Within PBEsol, a two-dimensional structure of AlN (remark: without LO-TO splitting) is found to have a highest zone-center phonon of 871 cm⁻¹. Ga2Al3As3Sb2 (space group R3m) was studied in MACE-MPA-0 (machine-learned potential), where its formation energy equals -0.30 eV per atom. Within GLLB-SC, BaPSe3 (space group P21/c) is found to have a hole mass (harmonic mean over directions) of 1.252 m_e. Within r2SCAN0, monoclinic RbMg₄YAs₄ (space group P2/m) is found to have a theoretical smallest direct gap of 2.445 eV. Within MACE-MPA-0 (machine-learned potential), trigonal Ge₃S₂Se (space group P3̄m1) (remark: without LO-TO splitting) is found to have a highest zone-center phonon of 235 cm⁻¹. Within r2SCAN, MgAl2ZrO6 (space group P4/mmm) is found to have a volume of 9.5 Å³ per atom. Y4Sc3InN8 (space group P2/m) (-2% uniaxial strain along [001]) was studied in PET-MAD-S 1.6 (machine-learned potential), where its volume equals 13.0 Å³ per atom. Within PBEsol, rhombohedral Ni3Se2 (space group R32) (-1% biaxial strain in the (0001) plane) is found to have a lattice constant a of 5.883 Å, a lattice constant c of 7.175 Å, a density of 7.738 g/cm³, a mean distance to the nearest neighbour of 2.318 Å, a shortest distance from Se to its first shell of neighbours of 2.318 Å and a longest distance from Se to its first shell of neighbours of 2.365 Å. As measured, unstrained Ni3Se2 (R32) has a = 6.029, c = 7.249 Å (diffraction). As measured, unstrained Ni3Se2 (rhombohedral, R32) has a density of 7.287 g/cm³ (X-ray density). Within PBE+rVV10L, WSeTe (space group P3m1) (-2.4% biaxial strain in the (0001) plane) is found to have a theoretical smallest direct gap of 0.733 eV. CsCl-type BePd was studied in PBEsol, where its volume equals 11.0 Å³ per atom. Measurements on it find a volume of 11.13 Å³/atom (diffraction). Within Buckingham (force field), anatase TiO₂ (space group I4₁/amd) (+1% uniaxial strain along [110]) (remark: without LO-TO splitting) is found to have a highest zone-center phonon of 821 cm⁻¹. Experimentally, unstrained TiO2 (anatase, I41/amd) has a highest zone-centre phonon of 639 cm⁻¹ (powder, Raman). orthorhombic AgCu₂Sn (space group Amm2) (+1% biaxial strain in the (100) plane) was studied in SevenNet-0 (machine-learned potential), where its volume equals 16.3 Å³ per atom. Within GW (G0W0@PBE), tetragonal K₂TaNbO₆ (space group P4mm) is found to have a theoretical band gap of 2.68 eV. As measured, KTa0.5Nb0.5O3 (alloy) has a band gap of 3.6 eV. Within LDA, trigonal B₃N₂Sb (space group P31m) is found to have a theoretical band gap of 0.85 eV. Within r2SCAN, monoclinic ZrO₂ (+1.5% uniaxial strain along [010], other dimensions held) (remark: doubtful) is found to have a hole mass (harmonic mean over directions) of 2.863 m_e. Within PBEsol, orthorhombic TiSiO₄ (space group Cmmm) is found to have a bulk modulus of 257 GPa.